crystal  symmetry  system  theory  mean atomic volume [Å3/atom]  expt.
rock-salt tin selenide  Fm-3m, #225  -  r2SCAN  27.2  volume 27.27 Å³/atom (diffraction)
Sr5Cr2VO10 (strontium chromium vanadium oxide)  I4mm, #107  -  PBE+U  14.3  -
Sn2S3Se  Cm, #8  Cm ordering, 38% unlike pairs  r²SCAN+rVV10  23.9  -
AgInSn  F-43m  -  PET-OMAD-S (machine-learned potential)  25.2  -
HfZrGeTiO8  I-4, #82  -  SevenNet-0+D3(BJ) (machine-learned potential)  10.6  -
Fe2Co intermetallic  Fmmm, #69  (010) in-plane biaxial strain of +0.75%  PET-OMat-S (machine-learned potential)  11.6  -
PbGeS2  Pmc21  -1.5% uniaxial strain along [100]  rev-vdW-DF2  23.3  -
GaAlP2 (gallium aluminum phosphide)  R3m, #160  -  PBEsol  20.3  -
AuNiSn2  P-31m  -  MACE-MPA-0 (machine-learned potential)  20.7  -
AlIn3N2As2  Pm, #6  -  PBE  20.1  -
ZnCu2SnO4  P4mm  -  rev-vdW-DF2  13.9  -
SnGe3O8  Immm, #71  +1.2% [010] uniaxial strain  PET-OMAD-S (machine-learned potential)  10.2  -